Computed values

crystal; symmetry; case; method; remark; result; lab value
In2AlP3; P-3m1; (10-10) surface, 13.0 Å film; PBE; doubtful: it includes the strain energy of another functional's geometry; surface energy σ 0.53 J m-2; -
Al1 B1 P2; #115; neutral B vacancy (VB), supercell of 32 atoms; PBEsol; doubtful: the moment doesn't fit the electron count, so bands are partly filled on this k-mesh; "cell spin magnetic moment 0.774 μB; maximum site-projected spin moment 0.058 μB"; -
Ag2 Al1 Cu2(11-20) surface; #160; 5.6-Å-thick slab; EAM (force field); -; surface energy σ 1.26 J m-2; -
Ga1 In1 Mg1 O4; #160; neutral O vacancy (VO) (next to 3 In and 1 Mg), 28 atoms per supercell, pure elements as reference; SevenNet-l3i5 (machine-learned potential); -; defect formation energy 4.96 eV; -
2H-Ag; -; neutral single vacancy (VAg), 36 atoms per supercell, pure elements as reference; EAM (force field); -; defect formation energy 0.97 eV; Ag (fcc, Fm-3m): vacancy formation energy 1.1 eV
B1 Ni2(101) surface; #140; 8.0-Å-thick slab; PBEsol; -; surface energy σ 2.68 J m-2; -
In2PAs; Pm; -; PBEsol; -; "unit cell dimension a 7.332 Å; length of lattice vector b 4.230 Å; unit-cell edge length c 10.36 Å"; -
wurtzite AlP(10-10) surface; -; 16.6-Å-thick slab; LDA; -; computed band gap 1.69 eV; bulk AlP (zincblende, F-43m): band gap 2.45 eV (298 K, indirect)
GaSBr; -; As substituting for S in a sheet, 25% As; PBEsol+D3(BJ); doubtful; "cell spin magnetic moment 0.000 μB; maximum site-projected spin moment 0.000 μB"; -
Cl1 Cs1 O3(100) surface; #31; 13.1-Å-thick slab; PBEsol; -; EA 1.01 eV; -
SnSiO4; P2; N substituting for O (site 2 of 6), 8.33% N; revPBE; -; "cell spin magnetic moment 1 μB; maximum site-projected spin moment 0.530 μB"; -
Ge5 Sn3; #160; neutral Ge vacancy (VGe) (site 4 of 5), supercell of 32 atoms; PBEsol; -; "average outward relaxation of the first-neighbor shell around the defect -0.511 Å; greatest distance moved by any host atom 1.903 Å"; -
half-Heusler LuPtBi; -; -; LDA; -; "unit cell dimension a 6.514 Å; mass density 13.92 g/cm³; mean distance to the closest neighbouring atom 2.821 Å; minimum nearest-neighbour distance 2.821 Å"; a = 6.58 Å (half-Heusler (MgAgAs type), single crystal, X-ray diffraction)
Al2 As1 P1; #115; Sn-on-P substitution (SnP), sublattice concentration 1/8; PBEsol; -; substitutional energy 2.65 eV; -
orthorhombic YCrO3(100) surface; -; 5.6-Å-thick slab; PBE; not the ground state; EA 3.36 eV; -
S1 Te1 Zn2(11-20) surface; #160; 6.1-Å-thick slab; LDA; doubtful: it includes the strain energy of another functional's geometry; surface energy σ 0.49 J m-2; -